Relaxed structures from a DFT study of Bi on W's site in WSe2 (P63/mmc)

They can include metastable forms and reference structures, such as a clean host or a free molecule. Learned potentials proposed many of the starting structures, and made any amorphous part.

A periodic cell (BiSe36W17, charge -3), relaxed in DD-RSH-CAM:
54
Lattice="9.9001 0 0 4.95 8.5737 0 0 0 13.1509" pbc="T T T"
Se 1.843 0.82 1.519
Se 8.048 0.821 1.493
Se 9.897 4.033 1.521
Se 4.961 0.925 1.577
Se 8.267 6.67 1.625
Se 11.544 6.68 1.59
Se 3.271 3.781 1.654
Se 6.607 3.8 1.654
Se 4.955 6.653 1.659
W 3.392 1.843 3.287
W 6.5 1.867 3.284
Bi 9.887 1.888 3.288
W 4.929 4.731 3.288
W 8.246 4.817 3.286
W 11.55 4.847 3.288
W 13.137 7.535 3.291
W 6.651 7.564 3.289
W 9.913 7.621 3.288
Se 3.271 3.782 4.921
Se 6.609 3.799 4.915
Se 4.955 6.651 4.922
Se 4.965 0.924 4.996
Se 8.268 6.668 4.951
Se 11.543 6.676 4.988
Se 1.848 0.818 5.057
Se 8.048 0.819 5.082
Se 9.896 4.027 5.055
Se 3.3 1.89 8.205
Se 6.599 1.888 8.204
Se 9.899 1.892 8.202
Se 4.948 4.749 8.198
Se 8.246 4.747 8.206
Se 11.548 4.748 8.204
Se 6.594 7.602 8.205
Se 9.897 7.608 8.205
Se 13.2 7.608 8.202
W 1.654 0.941 9.861
W 4.954 0.944 9.866
W 8.256 0.943 9.863
W 3.306 3.801 9.863
W 6.598 3.799 9.862
W 9.903 3.802 9.865
W 4.951 6.653 9.865
W 8.251 6.657 9.863
W 11.556 6.658 9.861
Se 3.297 1.889 11.523
Se 6.601 1.889 11.525
Se 9.9 1.89 11.524
Se 4.949 4.746 11.528
Se 8.242 4.747 11.52
Se 11.55 4.75 11.52
Se 6.596 7.605 11.521
Se 9.899 7.604 11.522
Se 13.198 7.607 11.522

A periodic cell (BiSe36W17, charge +1), relaxed in DD-RSH-CAM:
54
Lattice="9.9001 0 0 4.95 8.5737 0 0 0 13.1509" pbc="T T T"
Se 1.847 0.774 1.546
Se 4.931 0.936 1.58
Se 8.094 0.862 1.627
Se 3.302 3.818 1.631
Se 6.612 3.807 1.647
Se 9.846 4.059 1.561
Se 4.949 6.7 1.649
Se 8.3 6.693 1.57
Se 11.52 6.666 1.562
W 3.372 1.911 3.284
W 6.469 1.867 3.288
Bi 10.076 1.999 3.286
W 4.959 4.777 3.284
W 11.587 4.845 3.284
W 8.224 4.896 3.284
W 6.715 7.527 3.284
W 13.081 7.524 3.281
W 9.907 7.614 3.284
Se 8.093 0.862 4.943
Se 3.301 3.818 4.938
Se 6.613 3.807 4.923
Se 4.949 6.7 4.919
Se 1.849 0.771 5.022
Se 4.929 0.934 4.989
Se 9.847 4.059 5.01
Se 8.3 6.692 4.998
Se 11.523 6.667 5.006
Se 3.296 1.903 8.208
Se 6.595 1.9 8.205
Se 9.895 1.901 8.204
Se 4.947 4.76 8.205
Se 8.245 4.759 8.207
Se 11.546 4.758 8.207
Se 6.595 7.617 8.209
Se 9.895 7.62 8.21
Se 13.195 7.62 8.206
W 1.651 0.956 9.86
W 4.952 0.958 9.86
W 8.251 0.956 9.859
W 3.302 3.814 9.86
W 6.601 3.812 9.859
W 9.902 3.813 9.858
W 4.951 6.671 9.86
W 8.25 6.67 9.859
W 11.553 6.671 9.859
Se 3.294 1.905 11.513
Se 6.597 1.902 11.514
Se 9.894 1.903 11.514
Se 4.947 4.762 11.513
Se 8.244 4.76 11.51
Se 11.546 4.761 11.51
Se 6.595 7.618 11.511
Se 9.896 7.619 11.509
Se 13.194 7.62 11.513

A periodic cell (BiSe36W17, charge -1, net moment 2 μB), relaxed in DD-RSH-CAM:
54
Lattice="9.9001 0 0 4.95 8.5737 0 0 0 13.1509" pbc="T T T"
Se 1.852 0.799 1.513
Se 9.869 4.066 1.52
Se 4.943 0.937 1.577
Se 8.082 0.856 1.58
Se 3.286 3.806 1.64
Se 8.282 6.691 1.601
Se 11.53 6.679 1.581
Se 6.615 3.81 1.655
Se 4.953 6.682 1.657
W 3.377 1.885 3.284
W 6.483 1.868 3.284
Bi 10.034 1.982 3.285
W 4.939 4.755 3.285
W 11.568 4.842 3.285
W 8.246 4.865 3.284
W 13.108 7.54 3.285
W 6.683 7.565 3.285
W 9.908 7.63 3.284
Se 3.286 3.806 4.929
Se 6.615 3.809 4.912
Se 4.953 6.681 4.913
Se 4.944 0.936 4.991
Se 8.082 0.856 4.989
Se 8.283 6.69 4.968
Se 11.53 6.677 4.989
Se 1.855 0.797 5.055
Se 9.869 4.064 5.051
Se 3.298 1.904 8.207
Se 6.597 1.902 8.204
Se 9.896 1.903 8.202
Se 4.947 4.762 8.201
Se 8.245 4.761 8.206
Se 11.547 4.76 8.205
Se 6.594 7.616 8.206
Se 9.896 7.62 8.206
Se 13.197 7.62 8.203
W 1.652 0.956 9.859
W 4.953 0.957 9.861
W 8.253 0.956 9.859
W 3.304 3.815 9.859
W 6.6 3.813 9.859
W 9.902 3.813 9.86
W 4.951 6.669 9.86
W 8.251 6.671 9.859
W 11.554 6.672 9.858
Se 3.296 1.904 11.514
Se 6.598 1.902 11.516
Se 9.896 1.903 11.517
Se 4.948 4.761 11.518
Se 8.243 4.76 11.512
Se 11.548 4.761 11.512
Se 6.595 7.617 11.513
Se 9.897 7.617 11.513
Se 13.196 7.62 11.515

A periodic cell (BiSe36W17, net moment 3 μB), relaxed in DD-RSH-CAM:
54
Lattice="9.9001 0 0 4.95 8.5737 0 0 0 13.1509" pbc="T T T"
Se 1.849 0.825 1.551
Se 8.062 0.843 1.551
Se 4.963 0.93 1.564
Se 9.89 4.056 1.551
Se 4.955 6.675 1.649
Se 8.285 6.695 1.575
Se 11.534 6.7 1.568
Se 3.275 3.799 1.657
Se 6.614 3.812 1.651
W 3.414 1.85 3.285
W 6.487 1.87 3.284
Bi 9.922 1.926 3.285
W 4.941 4.756 3.284
W 8.226 4.881 3.284
W 11.557 4.892 3.284
W 6.683 7.54 3.284
W 13.118 7.54 3.285
W 9.912 7.634 3.284
Se 3.275 3.799 4.912
Se 6.614 3.811 4.917
Se 4.955 6.675 4.92
Se 1.851 0.824 5.017
Se 8.062 0.842 5.018
Se 4.964 0.929 5.005
Se 9.89 4.054 5.018
Se 8.285 6.693 4.994
Se 11.534 6.698 5.001
Se 3.299 1.904 8.207
Se 6.599 1.904 8.206
Se 9.899 1.904 8.203
Se 4.947 4.761 8.202
Se 8.247 4.761 8.207
Se 11.549 4.762 8.206
Se 6.596 7.619 8.208
Se 9.898 7.621 8.208
Se 13.2 7.62 8.206
W 1.654 0.957 9.86
W 4.955 0.958 9.86
W 8.256 0.958 9.859
W 3.306 3.815 9.859
W 6.601 3.815 9.859
W 9.905 3.814 9.859
W 4.954 6.669 9.86
W 8.253 6.672 9.859
W 11.556 6.673 9.859
Se 3.298 1.904 11.514
Se 6.6 1.905 11.514
Se 9.899 1.904 11.516
Se 4.948 4.761 11.517
Se 8.246 4.761 11.511
Se 11.55 4.763 11.512
Se 6.597 7.619 11.512
Se 9.899 7.619 11.511
Se 13.199 7.62 11.512
